DFT results

the lithium aluminum rhodium oxide Li<sub>2</sub>AlRhO<sub>4</sub> in P2/m was studied in DD-r2SCANH, where its calculated minimum vertical band gap equals 4.486 eV. Within HSEsol, lead metastannate (PbSnO<sub>3</sub>) in R-3 is found to have a calculated minimum vertical band gap of 4.364 eV. Measurements on PbSnO3 (Fd-3m) find a band gap of 2.8 eV (powder, UV-vis diffuse reflectance). the gold gallium telluride AuGaTe<sub>2</sub> in I-42d was studied in HSE06, where its calculated minimum vertical band gap equals 0.267 eV. BaS3 in Aea2 (+1.2% uniaxial strain along [010]) was studied in LDA, where its calculated minimum vertical band gap equals 0.831 eV. Experiment gives BaS3 (P-421m) an optical gap of 2.6 eV (give or take 0.1, at room temperature, from a Tauc plot of transmittance, on a polycrystalline film). Within TASK, the lithium cadmium aluminum sulfide LiCdAlS<sub>3</sub> in Cm is found to have a calculated minimum vertical band gap of 4.103 eV. ordered Si<sub>0.5</sub>Ge<sub>0.5</sub> in P-6m2 was studied in CAM-B3LYP, where its calculated minimum vertical band gap equals 3.752 eV. HfAuIn in F-43m was studied in HSE06, where its calculated minimum vertical band gap equals 1.193 eV. Within HSE06, LiBaP in P63/mmc is found to have a calculated minimum vertical band gap of 1.704 eV. Na2Mg2Si2O7 in P-31m was studied in PBEsol, where its calculated minimum vertical band gap equals 4.026 eV. H<sub>4</sub>SnP<sub>2</sub>F<sub>2</sub> in C2/m (biaxial ε<sub>∥</sub> = -1%, (001) plane) was studied in DD-PBE0, where its calculated minimum vertical band gap equals 3.130 eV. Within r2SCAN50, the beryllium magnesium selenide BeMgSe<sub>2</sub> in P-4m2 is found to have a calculated minimum vertical band gap of 6.164 eV. CsSbS<sub>2</sub> in R3m was studied in HSE06, where its calculated minimum vertical band gap equals 1.731 eV. Within HSE06, zinc blende boron nitride (+2.4% uniaxial strain parallel to [001]) is found to have a calculated minimum vertical band gap of 10.33 eV. Experiment gives BN (hexagonal (layered), P63/mmc) a smallest direct gap of 6.42 eV (film, 300 K, photocurrent excitation spectroscopy). B<sub>5</sub>N<sub>3</sub>PAs in Imm2 (4 GPa) was studied in GFN1-xTB (tight binding), where its calculated minimum vertical band gap equals 2.879 eV. the indium gallium phosphide In<sub>5</sub>Ga<sub>2</sub>P<sub>7</sub> in R3m was studied in r²SCAN, where its calculated minimum vertical band gap equals 0.983 eV. zincite (zinc(II) oxide) was studied in PBEsol+D3, where its calculated minimum vertical band gap equals 0.937 eV. When it is measured, the band gap is 3.4 eV (wurtzite, 300 K).